Computed values

MACE-MPA-0 (machine-learned potential) run on NbNiGe [I4/mmm] (remark: without LO-TO splitting) finished: top zone-centre optical mode = 270 cm-1
PBEsol run on tetragonal InBSb₂ [P4̄m2, no. 115], under uniaxial strain of +1% in the [100] direction (remark: without LO-TO splitting) finished: top zone-centre optical mode = 491 cm-1
SevenNet-0 (machine-learned potential) run on rhombohedral Zn₅SeTe₄ [R3̄m, no. 166] (remark: without LO-TO splitting) finished: top zone-centre optical mode = 139 cm-1
r2SCAN run on Ag2ZnPbS4 [I-4] (remark: without LO-TO splitting) finished: top zone-centre optical mode = 296 cm-1
WC run on orthorhombic Ba-Cd-Bi compound Ba₂CdBi₂ [Cmc2₁, no. 36] (remark: without LO-TO splitting) finished: top zone-centre optical mode = 128 cm-1
MACE-MPA-0 (machine-learned potential) run on orthorhombic Ti-Pd-Ag compound TiPdAg₂ [Pmmn, no. 59] (remark: without LO-TO splitting) finished: top zone-centre optical mode = 196 cm-1
HSE12s run on trigonal SnSiC [P3̄m1, no. 164], using the GeSiC cell parameters (remark: without LO-TO splitting) finished: top zone-centre optical mode = 1031 cm-1
PET-OMAD-S+D3(BJ) (machine-learned potential) run on zinc-blende indium antimonide (remark: without LO-TO splitting) finished: top zone-centre optical mode = 183 cm-1 [experiment: highest zone-centre phonon = 184.8 cm⁻¹]
MACE-MPA-0 (machine-learned potential) run on rhombohedral Ta₆CSb [R3̄, no. 148] (remark: without LO-TO splitting) finished: top zone-centre optical mode = 528 cm-1
MACE-MPA-0+D3(BJ) (machine-learned potential) run on rhombohedral Sr₂TeBr₂ [R3̄m, no. 166], +2.25% axial strain along [0001] at fixed cross-section (remark: without LO-TO splitting) finished: top zone-centre optical mode = 151 cm-1
rVV10 run on trigonal Sn₃Ge₂S₁₀ [P3̄m1, no. 164] (remark: without LO-TO splitting) finished: top zone-centre optical mode = 348 cm-1
vdW-DF3-opt1 run on hexagonal barium strontium arsenide (BaSrAs₂) [P6̄m2, no. 187] (remark: without LO-TO splitting) finished: top zone-centre optical mode = 195 cm-1
HSE06 run on monoclinic magnesium metavanadate (MgV₂O₆) [C2/m, no. 12], -2.4% isotropic strain within the (010) plane (remark: without LO-TO splitting) finished: top zone-centre optical mode = 1063 cm-1 [experiment: unstrained MgV2O6 (C2/m): highest zone-centre phonon = 925 cm⁻¹ (powder, Raman)]
r2SCAN run on BaAg2As4 [Fddd] (remark: without LO-TO splitting) finished: top zone-centre optical mode = 246 cm-1
r2SCAN run on tetragonal zirconium titanium silicide (ZrTiSi) [I4/mmm, no. 139], +1.2% isotropic strain within the (001) plane (remark: without LO-TO splitting) finished: top zone-centre optical mode = 338 cm-1
SevenNet-l3i5+D3(BJ) (machine-learned potential) run on trigonal BaSbAsO₆ [P312, no. 149], external pressure of 4 GPa (remark: without LO-TO splitting) finished: top zone-centre optical mode = 701 cm-1
PET-OMAD-S (machine-learned potential) run on D019 YMg₃ [P6₃/mmc, no. 194] (remark: without LO-TO splitting) finished: top zone-centre optical mode = 244 cm-1
HSE06 run on trigonal barium silver selenide (BaAg₂Se₂) [P3̄m1, no. 164], using the SrAg₂Se₂ cell parameters (remark: without LO-TO splitting) finished: top zone-centre optical mode = 173 cm-1
r2SCAN run on stannite copper zinc germanium selenide [I4̄2m, no. 121] (remark: without LO-TO splitting) finished: top zone-centre optical mode = 264 cm-1
PBEsol run on monoclinic magnesium cadmium mercury selenide (Mg₂CdHgSe₄) [Pm, no. 6], +0.5% isotropic strain within the (100) plane (remark: without LO-TO splitting) finished: top zone-centre optical mode = 291 cm-1
SevenNet-0 (machine-learned potential) run on tetragonal Hf₂SiGeO₈ [I4̄m2, no. 119] (remark: without LO-TO splitting) finished: top zone-centre optical mode = 937 cm-1
PBEsol run on hexagonal strontium zinc silicide (SrZnSi) [P6₃/mmc, no. 194] (remark: without LO-TO splitting) finished: top zone-centre optical mode = 294 cm-1
r2SCAN run on monoclinic zirconium rhenium tin sulfide (ZrReSn₂S₈) [C2/m, no. 12] (remark: without LO-TO splitting) finished: top zone-centre optical mode = 356 cm-1
r2SCAN run on MgNbOsGa [F-43m] (remark: without LO-TO splitting) finished: top zone-centre optical mode = 333 cm-1
EAM (force field) run on orthorhombic W-Ag compound W₃Ag [Immm, no. 71] (remark: doubtful: it relaxed to a cell whose proportions differ from the given one's by over 8%; without LO-TO splitting) finished: top zone-centre optical mode = 227 cm-1
PET-OMat-S (machine-learned potential) run on tetragonal Cs₂MnI₅Br [I4mm, no. 107] (remark: without LO-TO splitting) finished: top zone-centre optical mode = 230 cm-1
HSE06 run on tetragonal Al-La-Cu compound AlLaCu [P4/nmm, no. 129] (remark: without LO-TO splitting) finished: top zone-centre optical mode = 274 cm-1
r2SCAN run on cubic platinum ditelluride (PtTe₂) [Pa3̄, no. 205] (remark: without LO-TO splitting) finished: top zone-centre optical mode = 151 cm-1
r2SCAN run on tetragonal Sr-Mg-In compound SrMg₆In₂ [P4/mmm, no. 123] (remark: without LO-TO splitting) finished: top zone-centre optical mode = 247 cm-1
SevenNet-0 (machine-learned potential) run on cubic Ni-Ag compound Ni₃Ag [Pm3̄m, no. 221], using the Ni₃In cell parameters (remark: without LO-TO splitting) finished: top zone-centre optical mode = 190 cm-1
HSE06 run on YCo4Ga [F-43m], -3% uniaxial strain along [001], other dimensions held (remark: without LO-TO splitting) finished: top zone-centre optical mode = 320 cm-1
PBEsol run on CsIrS2 [R-3m] (remark: without LO-TO splitting) finished: top zone-centre optical mode = 337 cm-1